r2SCAN meta-GGA gives barium pentatitanate in No. 14 a mean atomic volume of 11.9 Å3/atom. As measured, it has a volume of 11.77 Å³/atom (diffraction). r²SCAN+rVV10 gives Ga₁₀La₃Ni in No. 71 a mean atomic volume of 20.2 Å3/atom.